{"compound": "CsRbSn2O3", "space_group": "No. 166", "method": "HISS", "calculated energy band gap [eV]": 1.99}
{"compound": "Au2Ag3", "space_group": "I4/mmm", "system": "at 3 GPa", "method": "DFT-r2SCAN", "calculated energy band gap [eV]": 0.00}
{"compound": "Ca3SnF2", "space_group": "No. 63", "method": "PBE0", "calculated energy band gap [eV]": 2.09}
{"compound": "rhombohedral lanthanum aluminum oxide", "system": "+1.6% [0001] uniaxial strain, lateral dimensions fixed", "measured": "unstrained LaAlO3 (rhombohedral perovskite, R-3c): band gap = 5.5 eV (single crystal, 300 K, VUV optical absorption)", "method": "DFT-r2SCAN", "calculated energy band gap [eV]": 4.35}
{"compound": "MgGa2SiSb4", "space_group": "No. 121", "method": "DFT-HSE06", "calculated energy band gap [eV]": 0.87}
{"compound": "CsIrS2", "space_group": "No. 160", "method": "GLLB-SC", "calculated energy band gap [eV]": 2.33}
{"compound": "BeZnSTe", "space_group": "No. 160", "system": "uniaxially strained by -0.8% along [0001]", "method": "DFT-PBEsol", "calculated energy band gap [eV]": 0.79}
{"compound": "NaH2I", "space_group": "No. 11", "method": "DD-r2SCANH", "calculated energy band gap [eV]": 7.49}
{"compound": "Zn2Ga3InO8", "space_group": "R-3m", "method": "DFT-HSE06", "calculated energy band gap [eV]": 3.80}
{"compound": "GaAl3N2P2", "space_group": "P3m1", "method": "vdW-DF-cx", "calculated energy band gap [eV]": 0.00}
{"compound": "Hf3Ti3Mo2WCu3", "space_group": "Imm2", "method": "DFT-HSE06", "calculated energy band gap [eV]": 0.00}
{"compound": "Ca2AuSb", "space_group": "No. 139", "method": "DFT-HSE06", "calculated energy band gap [eV]": 0.34}
{"compound": "ScS2", "space_group": "No. 12", "method": "RS-DDH", "calculated energy band gap [eV]": 2.31}
{"compound": "YCuOSe", "space_group": "No. 129", "measured": "optical gap = 2.58 eV (tetragonal, powder, direct, diffuse reflection)", "method": "DFT-HSE06", "calculated energy band gap [eV]": 2.43}
{"compound": "SnSi2", "space_group": "No. 74", "system": "(001) plane strained biaxially by -2.25%", "method": "DFT-HSE06", "calculated energy band gap [eV]": 0.00}
{"compound": "YScB4", "space_group": "No. 71", "method": "DFT-HSE06", "calculated energy band gap [eV]": 0.00}